Computed values

| crystal | symmetry | system | experimental value | theory | remark | result |
|---|---|---|---|---|---|---|
| hexagonal Li3Bi | #194 | (0001) facet, 12.7 Å thick film | Li3Bi (Fm-3m): ionisation energy = 3.6 eV (photoemissive threshold) | GGA-PBEsol | - | ionization potential 3.01 eV |
| CdZnSe2 | P3m1 | - | - | r²SCAN | - | volume 25.7 Å³ per atom |
| rhombohedral ordered Cd0.5Zn0.5Te | #160 | (11-20) facet, 6.6 Å thick film | - | LDA | - | ionization potential 5.44 eV |
| orthorhombic CsO3Cl | #31 | (100) facet, 13.1 Å thick film | - | r²SCAN | - | electron affinity 0.79 eV |
| Hg | - | film, in (001) orientation,, ~8 Å thick, outermost Hg replaced by Li | - | GGA-PBE | - | work function 3.05 eV |
| trigonal SbI3 | - | freestanding sheet, 2 layers thick | bulk SbI3 (R-3): band gap = 2.2 eV | r2SCAN+D3(BJ) | - | theoretical band gap 2.37 eV |
| monoclinic ordered Mg0.5Zn0.5H2O2 | #10 | freestanding sheet, 1 layer thick | - | LDA | - | ionization potential 3.90 eV |
| monoclinic RuNiGeSi | #4 | (001) facet, 14.1 Å thick film | - | GGA-PBE | - | work function 4.47 eV |
| orthorhombic In2SiGeO7 | #74 | - | - | LDA | - | mean electron mass 0.21 electron masses |
| Li2FeCoO4 | C2/m | (010) surface, 5.6 Å film | - | GGA-PBEsol | - | ionization potential 4.66 eV |
| GaAl6As5Sb2 | Cm | neutral Al vacancy (site 2 of 6), 42-atom cell | - | r²SCAN | - | mean outward shift of the defect site's first shell of neighbours -0.308 Å; largest shift of a host atom 0.378 Å |
| orthorhombic Hf2CSi | #31 | point defect Sb_Si, substitution level 1/8 | - | PET-OMat-S (machine-learned potential) | - | substitution energy 0.06 eV |
| wurtzite ZnSe | #186 | (11-20) facet, 6.0 Å thick film | ZnSe (phase not stated): ionisation energy = 6.82 eV (photothreshold) | r²SCAN | - | ionization potential 6.18 eV |
| Ni3TeO6 | R3 | - | ordered moment = 1.93 μB (for Ni, taken as equal on the three Ni sites, at 1.5 K, by neutron diffraction, on a powder) | GGA-PBEsol | not the ground state | largest spin moment on one atom 1.558 μB |
| cubic GeAs3 | #229 | - | - | GGA-PBE | doubtful: the cell and its end members may not have kept one structure | energy of mixing from Ge and As in the Pm-3m structure -42.00 meV/atom |
| trigonal PtNi2Si6 | #164 | (11-20) facet, 5.9 Å thick film | - | GGA-PBE | - | work function 4.92 eV |
| GaS | R-3m | sheet, 1 layer | - | LDA | doubtful: it includes the strain energy of another functional's geometry | energy of formation -0.72 eV per atom |
| tetragonal Na2CdSnS4 | #121 | (001) facet, 6.6 Å thick film | - | GGA-PBEsol | - | electron affinity 5.78 eV |
| MgPbSn2O6 | R3 | N substituting for O (3-fold site), 1 in 18 | - | r2SCAN+rVV10 | doubtful: it includes the strain energy of another functional's geometry | substitution energy 4.39 eV |
| rhombohedral Si2CGe | #160 | (11-20) facet, 5.1 Å thick film | - | LDA | - | surface energy 1.00 J/m² |
| trigonal ordered Sn0.125Si0.375Ge0.5 | #156 | point defect Ga_Sn, substitution level 1/4 | - | LDA | - | density of states within about 0.4 eV of the Fermi level 0.080 states/eV per atom |
| bct In | - | (001) facet, 4.6 Å thick film | In (I4/mmm): mean surface energy = 0.63 J/m² (generally measured just below the melting point) | PW91 | doubtful: it includes the strain energy of another functional's geometry | surface energy 0.44 J/m² |
| orthorhombic ordered Mg0.25Zn0.75F2 | #71 | - | - | PET-MAD-S 1.6+D3(BJ) (machine-learned potential) | - | energy of formation -2.93 eV per atom |
| PtCu | C2/m | - | PtCu (rhombohedral mineral, R-3m): density = 15.63 g/cm³ (calculated from X-ray cell) | r²SCAN | - | lattice constant a 8.469 Å; lattice constant b 3.835 Å; lattice constant c 5.307 Å; density 15.84 g/cm³; mean distance to the nearest neighbour 2.595 Å; β of the conventional cell 109.3 ° |